HfZrSnSiSe8 in Pmmm was studied in DFT-PBEsol, where its E_form equals -0.6 eV per atom.
Mg₃Cd₂Zn₃Se₈ in Cmm2, No. 35 was studied in PET-OMat-S (machine-learned potential), where its E_form equals -0.9 eV per atom.
GeSiO4 in P63 was studied in MACE-MPA-0 (machine-learned potential), where its E_form equals -2.4 eV per atom.
Within DFT (LDA), GaAl₂P₃ in I-4m2, No. 119 is found to have an E_form of -0.5 eV per atom.
Within vdW-DF-C09, W₃VO₈ in Cmmm, No. 65 (remark: doubtful: it includes the strain energy of another functional's geometry) is found to have an E_form of -2.3 eV per atom.
Ta₂Nb₅C₇ in C2/m, No. 12 (C2/m order with 33% unlike pairs) was studied in PW91 (remark: doubtful: it includes the strain energy of another functional's geometry), where its E_form equals -0.6 eV per atom.
InBPSb in Pmm2, No. 25 was studied in PET-MAD-S 1.6 (machine-learned potential), where its E_form equals 0.1 eV per atom.
CaGa₂ in P6₃/mmc, No. 194 was studied in DFT-PBEsol, where its E_form equals -0.6 eV per atom. Measurements on it find a formation enthalpy of -116 kJ/mol, or -0.402 eV per atom (give or take 0.05, at 298 K, by liquid-gallium solution calorimetry).
BaSr₂Sn₃O₉ in P4/mmm, No. 123 was studied in DFT-r2SCAN, where its E_form equals -2.5 eV per atom.
Within DFT-PBE, CaZn₃S₄ in Amm2, No. 38 is found to have an E_form of -1.0 eV per atom.
Sr₂VReO₆ in Fm-3m, No. 225 was studied in DFT-r2SCAN (remark: doubtful: it includes the strain energy of another functional's geometry), where its E_form equals -2.7 eV per atom.
Within DFT-PBEsol, W₃Mo₃PtAg in Pmmm, No. 47 is found to have an E_form of 0.2 eV per atom.